Calculated properties

We ran DFT (PBEsol) on wurtzite gallium phosphide and found that its volume is 21 Å³/atom. In the lab, GaP (F-43m) shows a volume of 20.24 Å³/atom (diffraction).

We ran MACE-MPA-0 (machine-learned potential) on TiAl2 (P2_1/m) and found that its volume is 16 Å³/atom. Measurements on TiAl2 (Cmmm) find a volume of 16.09 Å³/atom (diffraction).

We ran PET-MAD-S 1.6 (machine-learned potential) on Ruddlesden-Popper Ba2ZrS4 and found that its volume is 28 Å³/atom.

When ordered Ga0.5Al0.5Sb (R3m) is calculated with DFT-LDA, the volume is 28 Å³/atom.

We ran DFT-LDA on Cd2HgSTe2 (Imm2) and found that its volume is 30 Å³/atom.

We ran PET-OMAD-S (machine-learned potential) on ordered Cd0.25Hg0.5Zn0.25S0.5Se0.5 (Pmm2) and found that its volume is 25 Å³/atom.

We ran optB88-vdW on B2 nickel monoaluminide (Pm-3m) and found that its volume is 12 Å³/atom. In experiments on it, the volume is 11.96 Å³/atom (diffraction).

We ran DFT-LDA on ordered Al0.25Sc0.5In0.25N (P2/m) and found that its volume is 11 Å³/atom.